| Formula | Symmetry | Case | Method | Remark | Result | observed |
|---|---|---|---|---|---|---|
| O2 Ru1 | C2/m, No. 12 | - | PBEsol+DMFT | - | calculated bandgap 0.00 eV | O2 Ru1 (P42/mnm): band gap 0 eV (a metal, no gap) |
| Al1 Au2 Hf1 (10-10) surface | P63/mmc, No. 194 | slab thickness = 11.4 Å | DFT-PBEsol | - | workfunction 4.28 eV | - |
| Al1 In2 | C2/c, No. 15 | Cd at the Al position (Cd_{Al}), 1/8 substitution | BLYP | doubtful | average DOS within approximately ±0.4 eV of the Fermi level 0.406 states/eV per atom | - |
| Sc3InAl3N7 | Cm | - | r²SCAN+D3(BJ) | - | calculated largest energy gap near the Fermi level 1.859 eV; calculated energy separation between the highest filled and lowest empty states 1.859 eV | - |
| La3 Sc1 Se8 Y3 | R-3m, No. 166 | neutral Y vacancy (V_{Y}), relative to the pure elements, supercell of 30 atoms | DFT-r2SCAN | doubtful | formation enthalpy 1.88 eV | - |
| Ga1 Ni1 V1 (11-20) surface | P-6m2, No. 187 | slab thickness = 8.1 Å | DFT-PBEsol | - | average DOS within approximately ±0.2 eV of the Fermi level 1.196 states/eV per atom | - |
| Cl6 Nb1 Rb2 | Fm-3m, No. 225 | - | PBEsol+DMFT | - | maximum dynamically screened moment of a d shell in the paramagnetic state 0.914 Bohr magnetons; maximum equal-time d-shell moment 1.591 Bohr magnetons | - |
| As1 Bi1 In2 (1 1 0) surface | I-42d, No. 122 | slab thickness = 4.6 Å | sX-LDA | doubtful: it includes the strain energy of another functional's geometry | surface energy per unit area 0.41 J/m² | - |
| Co2Fe | I4/mcm | - | r²SCAN+rVV10 | - | average DOS within approximately ±0.2 eV of the Fermi level 0.782 states/eV per atom; spin polarization near E_F -62.53 %; largest local spin magnetic moment μ_spin 2.581 Bohr magnetons | - |
| Ba1 Ni1 Si1 (0 0 1) surface | Cmce, No. 64 | slab thickness = 11.3 Å | BEEF-vdW | - | workfunction 3.97 eV | - |
| Cr1 O6 Os1 Tl1 (11-20) surface | P312, No. 149 | slab thickness = 5.1 Å | HISS | - | calculated bandgap 3.67 eV | - |
| In8 P5 Sb3 | P1, No. 1 | Se at the Sb position (Se_{Sb}) (site 1 of 3), 1/6 substitution | PET-OMAD-S (machine-learned potential) | - | substitutional energy -0.83 eV | - |
| Al3 Ti4 (0001) surface | P63/m, No. 176 | slab thickness = 9.0 Å | SG4 | - | average DOS within approximately ±0.2 eV of the Fermi level 1.135 states/eV per atom | - |
| As1 Bi3 La4 O4 Ti2 Zn2 | Fmm2, No. 42 | - | DFT-HSE06 | - | calculated bandgap 0.00 eV | - |
| O8 Si1 Sn6 | F-43m, No. 216 | Mn at the Sn position (Mn_{Sn}), 16.7% Mn doping | DFT-HSE06 | - | calculated largest energy gap near the Fermi level 1.518 eV; calculated energy separation between the highest filled and lowest empty states 1.518 eV; total spin magnetic moment of the cell 5 Bohr magnetons; largest local spin magnetic moment μ_spin 4.226 Bohr magnetons | - |
| Co1 Ni2 Pd1 (1 0 0) surface | I-4m2, No. 119 | slab thickness = 5.4 Å | DFT-PBEsol | - | average nearest-neighbor distance 2.478 Å; film thickness (nucleus to nucleus) 3.686 Å; minimum nearest-neighbour distance 2.453 Å | - |
| Sr2SnO4 | P42/ncm | Gd substituting for Sr, 1 in 8 | vdW-DF2 | doubtful | total spin magnetic moment of the cell 6.763 Bohr magnetons; largest local spin magnetic moment μ_spin 6.692 Bohr magnetons | - |
| chalcopyrite CuAlTe2 | - | Ru at the Cu position (Ru_{Cu}), 1/8 substitution | DFT-PBEsol | - | total spin magnetic moment of the cell 3.004 Bohr magnetons; largest local spin magnetic moment μ_spin 1.613 Bohr magnetons | - |
| AlB2-type MgB2 | P6/mmm, No. 191 | Nb at the Mg position (Nb_{Mg}), 1/8 substitution | AM05 | - | average DOS within approximately ±0.4 eV of the Fermi level 0.282 states/eV per atom | - |
| Al2 Fe1 La3 O9 | P-3m1, No. 164 | neutral La vacancy (V_{La}) (site 1 of 2), 45-atom host supercell | DFT-PBEsol | - | average outward relaxation of the first-neighbor shell around the defect 0.122 Å; greatest distance moved by any host atom 0.152 Å | - |
| Ni7PdCu4Sn4 | Pmmm | - | MS1 | - | average DOS within approximately ±0.4 eV of the Fermi level 0.558 states/eV per atom | - |
| Hf3 Ir1 Sb2 Zr3 | P31m, No. 157 | - | HSEsol | - | average DOS within approximately ±0.4 eV of the Fermi level 0.515 states/eV per atom | - |
| Al4 Cr3 (1 0 0) surface | I4/mmm, No. 139 | slab thickness = 4.5 Å | PBEsol+DMFT | - | maximum dynamically screened moment of a d shell in the paramagnetic state 4.249 Bohr magnetons; maximum equal-time d-shell moment 4.347 Bohr magnetons | - |
| C2 Hf1 Sc3 Sn2 | P3m1, No. 156 | - | PET-MAD-S 1.6 (machine-learned potential) | without LO-TO splitting | ω_max(Γ) 521 cm^-1 | - |
| Cd3 Hg1 S7 Zn3 | R3m, No. 160 | neutral antisite Cd on the Zn sublattice (Cd_{Zn}) (site 3 of 3), relative to the pure elements, supercell of 42 atoms | DFT-r2SCAN | - | formation enthalpy 0.19 eV | - |
| Co1 Ga1 Nb1 Rh1 | F-43m, No. 216 | - | DFT-r2SCAN | doubtful: it includes the strain energy of another functional's geometry | E_f -0.50 eV/atom | - |
| Ag1 Au1 Cu5 In2 | Cm, No. 8 | - | DFT-r2SCAN | - | shear sound speed (polycrystalline) 1.704 km s⁻¹; Debye temperature Θ_D from the average sound velocity 232.9 K | - |
| Ge6SiC | R3m | (11-20) surface, 3.8 Å film | DFT-PBEsol | - | E_vac − E_VBM 4.84 eV | - |
| Mn1 N1 | I4/mmm, No. 139 | O at the N position (O_{N}), 1/16 substitution | DFT-r2SCAN | - | substitutional energy -2.36 eV | - |
| C4 Mo1 Si3 (0 1 0) surface | Cm, No. 8 | slab thickness = 7.7 Å | DFT-PBEsol | - | calculated bandgap 0.00 eV | - |
| Cd2 S1 Se4 Zn3 | R3m, No. 160 | Mg at the Cd position (Mg_{Cd}) (next to 3 S and 1 Se), 1/8 substitution | DFT-PBEsol | - | substitutional energy -1.48 eV | - |
| Al3 Mn2 Ni1 (1 1 0) surface | P4/mmm, No. 123 | slab thickness = 3.9 Å | DFT-PBEsol | doubtful | average DOS within approximately ±0.2 eV of the Fermi level 0.959 states/eV per atom; spin polarization near E_F -33.91 % | - |